Computed values

Task: estimate the GGA-PBEsol result for TiIr$_3$ in I4/mmm.
Answer: theoretical density 18.32 g cm⁻³, mean nearest-neighbour distance 2.712 angstrom, cell length a 3.836 angstrom, c-axis lattice parameter 7.694 angstrom and average Ir-site bond length (12 nearest neighbors) 2.715 angstrom

Q: What does GGA-PBEsol give for halite (table salt) (+0.8% uniaxial strain along [110])?
A: The theoretical density is 2.209 g cm⁻³, the mean nearest-neighbour distance is 2.795 angstrom, the shortest Cl–neighbor distance in the first coordination shell is 2.795 angstrom, the first-shell Cl bond distance (max.) is 2.804 angstrom and the mean transverse strain ε$_{trans}$ is -0.225 %.
Measurements on unstrained NaCl (halite, Fm-3m) find a density of 2.165 g/cm³ (298 K).

Task: estimate the GGA-PBEsol result for Be$_2$TeSe in P-4m2.
Answer: theoretical density 4.793 g cm⁻³, mean nearest-neighbour distance 2.298 angstrom, mean separation ⟨d⟩ between tellurium and its 4 closest neighbors 2.396 angstrom and mean separation ⟨d⟩ between selenium and its 4 closest neighbors 2.266 angstrom

Task: estimate the GGA-PBEsol result for AlBAs$_2$ in P-4m2.
Answer: theoretical density 4.320 g cm⁻³, mean nearest-neighbour distance 2.215 angstrom, mean separation ⟨d⟩ between aluminum and its 4 closest neighbors 2.407 angstrom and mean separation ⟨d⟩ between boron and its 4 closest neighbors 2.151 angstrom

Q: What does GGA-PBEsol give for NiRuAl2 in P4/mmm?
A: The theoretical density is 7.078 g cm⁻³, the mean nearest-neighbour distance is 2.535 angstrom, the cell length a is 2.972 angstrom, the c-axis lattice parameter is 5.677 angstrom and the average Ru-site bond length (14 nearest neighbors) is 2.705 angstrom.

Q: What does GGA-PBEsol give for wurtzite ZnTe in P63mc?
A: The theoretical density is 5.732 g cm⁻³, the mean nearest-neighbour distance is 2.627 angstrom, the cell length a is 4.280 angstrom, the c-axis lattice parameter is 7.046 angstrom and the average Zn-site bond length (4 nearest neighbors) is 2.628 angstrom.
Experiment gives it a = 4.31, c = 7.09 Å (wurtzite, 298 K). Experiment gives ZnTe (F-43m) a density of 5.7 g/cm³ (300 K).

Task: estimate the GGA-PBEsol result for ThCr2Si2-type LaIr$_2$Si$_2$.
Answer: theoretical density 11.17 g cm⁻³, mean nearest-neighbour distance 2.562 angstrom, cell length a 4.100 angstrom, c-axis lattice parameter 10.25 angstrom and average Ir-site bond length (4 nearest neighbors) 2.408 angstrom
Measurements on LaIr2Si2 (I4/mmm) find a = 4.094, c = 10.248 Å (diffraction).

Task: estimate the GGA-PBEsol result for A15 V$_3$Pt in Pm-3n.
Answer: theoretical density 10.75 g cm⁻³, mean nearest-neighbour distance 2.447 angstrom, cell length a 4.754 angstrom and average V-site bond length (14 nearest neighbors) 2.762 angstrom
As measured, it has a = 4.808 Å (cubic).

Q: What does GGA-PBEsol give for EuGe2-type calcium disilicide?
A: The theoretical density is 2.556 g cm⁻³, the mean nearest-neighbour distance is 2.588 angstrom, the cell length a is 3.868 angstrom, the c-axis lattice parameter is 4.827 angstrom and the closest interatomic contact involving calcium is 2.995 angstrom.
When it is measured, a = 3.85, c = 5.2 Å (diffraction). When CaSi2 (C12, R-3m) is measured, the density is 2.5 g/cm³.

Task: estimate the GGA-PBEsol result for YPb$_3$S$_4$ in Pm-3m.
Answer: theoretical density 7.083 g cm⁻³, mean nearest-neighbour distance 2.908 angstrom, cell length a 5.815 angstrom, mean separation ⟨d⟩ between yttrium and its 6 closest neighbors 2.908 angstrom and mean separation ⟨d⟩ between lead and its 6 closest neighbors 2.908 angstrom

Task: estimate the GGA-PBEsol result for hexagonal hafnium diboride.
Answer: theoretical density 11.35 g cm⁻³, mean nearest-neighbour distance 2.037 angstrom, cell length a 3.129 angstrom, c-axis lattice parameter 3.452 angstrom and average Hf-site bond length (12 nearest neighbors) 2.498 angstrom
In experiments on it, the density is 11.2 g/cm³ (ceramic, bulk density) and a = 3.141, c = 3.47 Å (ZrB2 type, hexagonal, X-ray diffraction).

Q: What does GGA-PBEsol give for TaW$_2$Nb in F-43m?
A: The theoretical density is 16.18 g cm⁻³, the mean nearest-neighbour distance is 2.775 angstrom, the cell length a is 6.410 angstrom and the average Nb-site bond length (8 nearest neighbors) is 2.775 angstrom.